Calculated properties

formula; space group; system; observed; method; remark; result
ScBiFe₂O₆; Amm2, orthorhombic; -; -; TASK; not the ground state; largest spin moment on one atom 4.150 μB
neptunium; P4/nmm, tetragonal; -; band gap = 0 eV (β, metallic, no gap); hybrid DFT (HSE06); -; calculated band gap 0.00 eV
Ga₄Al₃N₃P₄; Cm, monoclinic; S_N defect (next to 4 Al), 1 of 9 replaced; -; DFT (LDA); doubtful; "net spin moment of the cell 0.000 μB; largest spin moment on one atom 0.000 μB"
NiAg₂CuIr₃; Cm, monoclinic; -; -; BLYP; doubtful: it includes the strain energy of another functional's geometry; energy of mixing from NiAg2Cu4 and NiAg2Ir4 in the Cm structure 18.69 meV/atom
Pb₂GeBr₆; P3̄1m, trigonal; nanosheet, N = 2 layers; -; DFT (LDA); -; calculated band gap 2.22 eV
stannite Cu2CdSiTe4; I-42m; Cr substituting for Cu, 1 in 8; -; DD-RSH-CAM; -; "calculated widest gap near the Fermi level 0.982 eV; calculated gap between filled and empty levels 0.982 eV; net spin moment of the cell 5 μB; largest spin moment on one atom 4.282 μB"
1T-platinum diselenide; -; -; -; v2-sregTM; -; density of states within about 0.4 eV of the Fermi level 0.237 states/eV per atom
InS; R-3m; -; InS (Pnnm): smallest direct gap = 2.45 eV (single crystal, 290 K, electroreflectance); HSE06+D3; -; "calculated smallest direct gap 1.726 eV; hole mass (harmonic mean over directions) 0.421 m_e"
Ge6SnSe8; R-3; sheet, 2 layers; -; DFT (r2SCAN); -; electron effective mass 0.48 electron masses
PuNiC₂; Amm2, orthorhombic; (010)-oriented surface, 9.0 Å thick; -; PBEsol+SOC; -; calculated band gap 0.00 eV
PtCu₃; I4/mmm, tetragonal; (100)-oriented surface, 5.6 Å thick; -; DFT (PBEsol); -; work function 5.06 eV
YFeIn5; Pmmm; -; -; TASK; -; "density of states within about 0.4 eV of the Fermi level 0.327 states/eV per atom; largest spin moment on one atom 2.661 μB"
Sr₂Pd₃InGe₄; P4̄m2, tetragonal; -; -; DFT (PBEsol); -; density of states within about 0.4 eV of the Fermi level 0.423 states/eV per atom
silicon carbide; -; P_Si defect in a sheet, P doping level: 2.78%; -; WC; -; electron affinity 2.85 eV
Sc₂SiGeO₇; Imma, orthorhombic; -; -; rigid-ion Morse (force field); -; volume 10.1 Å³ per atom
MoCrC₂; P3̄m1, trigonal; -; -; MS-PBEl; -; density of states within about 0.4 eV of the Fermi level 0.470 states/eV per atom
CaCoPdGe2; I-4m2; -; -; DFT (PBEsol); -; "transverse speed of sound in a polycrystal 2.550 km/s; elastic Debye temperature 329.6 K"
Ti₄Ru₂Ir; P1̄, triclinic; -; -; DFT (LDA); -; calculated band gap 0.00 eV
ordered InP₀.₃₇₅As₀.₆₂₅; P3m1, trigonal; neutral V_As defect (site 4 of 5), 48-atom supercell; -; DFT (r2SCAN); doubtful; "net spin moment of the cell 0.333 μB; largest spin moment on one atom 0.032 μB"
BaAuCu; P6̄m2, hexagonal; -; -; vdW-DF3-opt2; doubtful; density of states within about 0.4 eV of the Fermi level 0.398 states/eV per atom
Mg₂Si₂P₃As; C2, monoclinic; S_P defect (site 1 of 2), S doping level: 6.67%; -; DFT (r2SCAN); -; "lattice constant a 11.83 Å; lattice constant b 5.727 Å; lattice constant c 5.788 Å; mean distance from the doped site to its 4 nearest neighbours 2.459 Å; change in volume per atom -0.139 %"
reidite (ZrSiO4); I41/a; -; ZrSiO4 (amorphous): band gap = 6.0 eV; B1WC; -; "calculated widest gap near the Fermi level 5.830 eV; calculated gap between filled and empty levels 5.830 eV"
WMo2Se3Te3; Cm; sheet, 1 layer; -; r2SCAN+D3(BJ); -; hole mass (harmonic mean over directions) 0.569 m_e
SrMgPd; -; (100) slab, around 8 angstroms thick, outermost palladium swapped out for gold; -; hybrid DFT (HSE06); doubtful; density of states within about 0.2 eV of the Fermi level 0.426 states/eV per atom
ScZnSn; Pnma, orthorhombic; (001)-oriented surface, 12.3 Å thick; -; r2SCAN+D3(BJ)-ATM; -; work function 4.37 eV
Y3Ag2Si4; C2/m; (010) surface, 8.4 Å film; -; DFT (PBEsol); -; density of states within about 0.2 eV of the Fermi level 0.431 states/eV per atom
ZrTiGeSi₃; C2, monoclinic; (100)-oriented surface, 8.7 Å thick; -; DFT (r2SCAN); -; surface energy 1.51 J/m²
AgAl₈; I4/mmm, tetragonal; (110)-oriented surface, 12.1 Å thick; -; DFT (r2SCAN); -; surface energy 1.07 J/m²
BaLaSi₂; Cmcm, orthorhombic; (100)-oriented surface, 4.6 Å thick; -; PET-MAD-S 1.6 (machine-learned potential); -; surface energy 0.95 J/m²
Zn3Al; P4/mmm; (110) surface, 7.8 Å film; -; mBEEF; doubtful; work function 4.65 eV
InGeI₃; Cmcm, orthorhombic; (110)-oriented surface, 4.1 Å thick; -; vdW-DF3-opt1; doubtful: the cell's symmetry or starting geometry may have kept it from a lower structure; ionization energy 6.00 eV
ScSe5; Cmcm; Bi substituting for Se (3-fold site), 1 in 30; -; HSE12s; doubtful; density of states within about 0.4 eV of the Fermi level 0.105 states/eV per atom